DFT results

Compound & Symmetry & Case & Functional & Remark & Result & observed \\
\hline
Ca4AsTe2Cl & I4/mmm & - & BLYP & doubtful & hole mass (harmonic mean over directions) 0.712 m_e & - \\
SnGe & F-43m & +3% biaxial strain in the (001) plane & TM & doubtful: the differences between the cells may be largely numerical noise or rounding & mean in-plane stress, positive in tension 1.988 GPa & - \\
Cu1 Ti3 & P4/mmm & - & DFT-LDA & - & density of states within about 0.2 eV of the Fermi level 0.938 states/eV per atom & - \\
ZrZnCu & P-6m2 & - & GGA-PBEsol & - & volume 15.4 Å³/atom & - \\
columbite-type magnesium metaniobate & - & - & GGA-PBEsol & - & lowest optical phonon at the zone centre (negative if imaginary) 73.67 cm⁻¹; mean electronic relative permittivity 4.941; long-wavelength refractive index (mean over directions) 2.223 & - \\
D022 niobium trialuminide & I4/mmm & -2.4% biaxial strain in the (110) plane & MACE-MPA-0 (machine-learned potential) & - & energy relative to the unstrained cell 25.10 meV/atom; mean in-plane stress, positive in tension -11.46 GPa & - \\
S1 Se1 Te2 Zr2 & P3m1 & - & r²SCAN+D3(BJ) & without LO-TO splitting & highest zone-center phonon 312 cm-1 & - \\
Ba2 Ga4 In1 Mg1 Zn2 & C222 & - & r2SCAN meta-GGA & - & lattice constant a 6.471 Å; lattice constant b 11.30 Å; lattice constant c 6.484 Å; density 5.768 g/cm³; mean distance to the nearest neighbour 2.838 Å; shortest distance from Ba to its first shell of neighbours 3.475 Å & - \\
As5 Ga6 In1 Sb2 & Imm2 & - & r2SCAN meta-GGA & - & lattice constant a 4.143 Å; lattice constant b 4.151 Å; lattice constant c 41.04 Å; density 5.417 g/cm³; mean distance to the nearest neighbour 2.521 Å; shortest distance from Ga to its first shell of neighbours 2.481 Å & - \\
TeO$_{3}$ (tellurium(VI) oxide) & R$\bar{3}$c & -1.5% biaxial strain in the (11-20) plane & r²SCAN0+SOC & - & computed band gap 4.25 eV & unstrained TeO3 (R-3c): band gap 3.1 eV (reanalysis of a published diffuse reflectance spectrum) \\
Cs2PdF3Cl & Amm2 & - & AM05 & without LO-TO splitting & highest zone-center phonon 506 cm-1 & - \\
Ba1 Sc1 Sn1 & P4/nmm & - & GGA-PBEsol & - & lowest optical phonon at the zone centre (negative if imaginary) 68.75 cm⁻¹; resistivity from phonons at 300 K (in the basal plane) 94.85 μΩ cm; resistivity from phonons at 300 K (along c) 68.11 μΩ cm; electron-phonon coupling constant λ 0.388; electrons' mean free path at 300 K 2.844 nm & - \\